DFT results

Mo$_{8}$Cu (space group I4/mmm) (+1% [110] uniaxial strain) was studied in GGA-PBEsol, where its DOS within ~0.2 eV of E$_{F}$ equals 0.784 states/eV per atom, its energy difference ΔE with respect to the unstrained lattice equals 1.007 meV/atom and its applied uniaxial stress (σ > 0 for tension) equals 2.221 GPa.
Within LDA, BiTh (space group R$\bar{3}$m) is found to have a DOS within ~0.2 eV of E$_{F}$ of 1.069 states/eV per atom and a Fermi-surface average of v$_{F}$ of 5.407 10⁵ m/s.
ordered Hg$_{0.6}$Mg$_{0.4}$Te (space group R$\bar{3}$m) was studied in WC (remark: doubtful: the k-mesh, or the interpolation on it, may be too coarse), where its DOS within ~0.2 eV of E$_{F}$ equals 0.415 states/eV per atom.
Within GGA-PBEsol, Al$_{5}$CoPt$_{4}$ (space group P4/mmm) (in the Rh$_{4}$CoAl$_{5}$ lattice) is found to have a DOS within ~0.2 eV of E$_{F}$ of 0.383 states/eV per atom, a spin polarization near the Fermi level of -1.19 %, a modulus of rigidity (Hill average) of 54.81 GPa, a Young's modulus E in the Hill approximation of 154.2 GPa, a C11 of 285.8 GPa and a C12 of 264.8 GPa.
Within SCAN, Hf$_{4}$BP$_{3}$ (space group Pm$\bar{3}$m) (P = 3 GPa) is found to have a DOS within ~0.2 eV of E$_{F}$ of 0.329 states/eV per atom.
CuCo (space group P$\bar{3}$m1) (P = 15 GPa) was studied in rSCAN, where its DOS within ~0.2 eV of E$_{F}$ equals 0.535 states/eV per atom, its spin polarization near the Fermi level equals -54.01 % and its maximum atom-resolved spin moment equals 1.891 Bohr magnetons.
V2CSb (space group P63/mmc) (+4.5% biaxial strain in the (0001) plane, other dimensions held) was studied in LDA, where its DOS within ~0.2 eV of E$_{F}$ equals 1.017 states/eV per atom.
Within GGA-PBEsol, Ti4TaAl5 (space group P4/mmm) (+1.6% biaxial strain in the (001) plane, other dimensions held) is found to have a DOS within ~0.2 eV of E$_{F}$ of 0.831 states/eV per atom, an energy difference ΔE with respect to the unstrained lattice of 6.755 meV/atom and an average of the two in-plane principal stresses (tension taken as positive) of 4.460 GPa.
Ga$_{4}$Mo$_{3}$Mn (space group P4/mmm) was studied in r²SCAN (remark: not the ground state), where its DOS within ~0.2 eV of E$_{F}$ equals 0.701 states/eV per atom, its spin polarization near the Fermi level equals -5.53 % and its maximum atom-resolved spin moment equals 3.438 Bohr magnetons.
Ti2SiGe (space group C2/m) was studied in WC, where its DOS within ~0.2 eV of E$_{F}$ equals 0.564 states/eV per atom.
Within HSEsol, Co5Pt4Ni (space group Pmmm) is found to have a DOS within ~0.2 eV of E$_{F}$ of 0.443 states/eV per atom, a spin polarization near the Fermi level of -46.48 % and a maximum atom-resolved spin moment of 2.315 Bohr magnetons.
Ag$_{3}$Sb$_{2}$ (space group Ibam) was studied in r²SCAN, where its DOS within ~0.2 eV of E$_{F}$ equals 0.411 states/eV per atom.
Within r²SCAN+SOC, SrCa4Ag5 (space group P4/mmm) (-1% biaxial strain in the (001) plane) is found to have a DOS within ~0.2 eV of E$_{F}$ of 0.686 states/eV per atom.
Within WC, CoFeCaC$_{2}$ (space group I$\bar{4}$m2) is found to have a DOS within ~0.2 eV of E$_{F}$ of 0.422 states/eV per atom.
alpha-zirconium (space group P6$_{3}$/mmc) was studied in GGA-PBEsol, where its DOS within ~0.2 eV of E$_{F}$ equals 1.113 states/eV per atom and its Fermi-surface average of v$_{F}$ equals 2.871 10⁵ m/s.
Within LDA, L12 Rh$_{3}$V is found to have a DOS within ~0.2 eV of E$_{F}$ of 0.575 states/eV per atom and a Fermi-surface average of v$_{F}$ of 5.011 10⁵ m/s.
Ga$_{3}$N$_{2}$As (space group I$\bar{4}$m2) was studied in GGA-PBEsol, where its DOS within ~0.2 eV of E$_{F}$ equals 0.104 states/eV per atom, its modulus of rigidity (Hill average) equals 57.16 GPa, its Young's modulus E in the Hill approximation equals 149.2 GPa, its C11 equals 202.7 GPa, its C12 equals 88.08 GPa and its C13 equals 102.6 GPa.
Within AM05, L12-ordered Pt$_{3}$Co ((110)-plane biaxial strain: +1%) is found to have a DOS within ~0.2 eV of E$_{F}$ of 1.394 states/eV per atom, a Fermi-surface average of v$_{F}$ of 3.286 10⁵ m/s, a spin polarization near the Fermi level of -41.05 %, a maximum atom-resolved spin moment of 1.920 Bohr magnetons, an energy difference ΔE with respect to the unstrained lattice of 4.020 meV/atom and an average of the two in-plane principal stresses (tension taken as positive) of 4.635 GPa. Experimentally, unstrained Pt3Co (Pm-3m) has an ordered moment of 1.64 μB (for Co, polarized neutron diffraction).
V$_{3}$TiC$_{3}$ (space group R3m) ((0001)-plane biaxial strain: -1.5%) was studied in GAM, where its DOS within ~0.2 eV of E$_{F}$ equals 0.639 states/eV per atom, its energy difference ΔE with respect to the unstrained lattice equals 5.604 meV/atom and its average of the two in-plane principal stresses (tension taken as positive) equals -5.987 GPa.
Within r²SCAN, BiZnAg (space group C2/m) ((010)-plane biaxial strain: +1.2%) is found to have a DOS within ~0.2 eV of E$_{F}$ of 0.246 states/eV per atom, an energy difference ΔE with respect to the unstrained lattice of 1.435 meV/atom and an average of the two in-plane principal stresses (tension taken as positive) of 0.832 GPa.
TiCoScSi$_{2}$ (space group C2/m) ((100)-plane biaxial strain: +3%) was studied in GGA-PBEsol, where its DOS within ~0.2 eV of E$_{F}$ equals 0.693 states/eV per atom, its energy difference ΔE with respect to the unstrained lattice equals 21.56 meV/atom and its average of the two in-plane principal stresses (tension taken as positive) equals 7.671 GPa.
Within GGA-PBEsol, Ti$_{5}$Co$_{4}$W (space group P4/mmm) is found to have a DOS within ~0.2 eV of E$_{F}$ of 1.040 states/eV per atom.
Mo$_{3}$V (space group Fm$\bar{3}$m) was studied in HISS, where its DOS within ~0.2 eV of E$_{F}$ equals 0.362 states/eV per atom and its Fermi-surface average of v$_{F}$ equals 8.518 10⁵ m/s.
Within GGA-PBEsol, SnZn$_{3}$Co$_{4}$ (space group I4/mmm) (in the Rh$_{4}$Zn$_{3}$Sn lattice) is found to have a DOS within ~0.2 eV of E$_{F}$ of 0.925 states/eV per atom.
Within GGA-PBEsol, Ti6RhCu (space group I4/mmm) is found to have a DOS within ~0.2 eV of E$_{F}$ of 0.961 states/eV per atom.
Zr$_{6}$SiP$_{2}$ (space group P$\bar{6}$2m) was studied in r²SCAN, where its DOS within ~0.2 eV of E$_{F}$ equals 0.293 states/eV per atom, its modulus of rigidity (Hill average) equals 80.34 GPa, its Young's modulus E in the Hill approximation equals 202.3 GPa, its C11 equals 245.9 GPa, its C12 equals 100.9 GPa and its C13 equals 84.61 GPa.
T′-La2CuO4 (space group I4/mmm) was studied in LDA, where its DOS within ~0.2 eV of E$_{F}$ equals 0.168 states/eV per atom.
Sc$_{2}$SbTe (space group Pmmn) was studied in HSEsol, where its DOS within ~0.2 eV of E$_{F}$ equals 0.378 states/eV per atom.
NiMnGe (space group P6$_{3}$/mmc) was studied in r²SCAN, where its DOS within ~0.2 eV of E$_{F}$ equals 0.525 states/eV per atom, its spin polarization near the Fermi level equals -30.43 % and its maximum atom-resolved spin moment equals 3.849 Bohr magnetons.
Within rev-vdW-DF2, TaTiS$_{2}$Se$_{2}$ (space group C2/m) is found to have a DOS within ~0.2 eV of E$_{F}$ of 0.443 states/eV per atom.
Fe$_{2}$La$_{2}$CSi$_{2}$ (space group C2/m) was studied in GGA-PBEsol, where its DOS within ~0.2 eV of E$_{F}$ equals 0.438 states/eV per atom.
Within HSE, Rh2Al2Si (space group P-3m1) is found to have a DOS within ~0.2 eV of E$_{F}$ of 0.306 states/eV per atom, a modulus of rigidity (Hill average) of 78.41 GPa, a Young's modulus E in the Hill approximation of 206.1 GPa, a C11 of 282.1 GPa, a C12 of 155.6 GPa and a C13 of 122.0 GPa.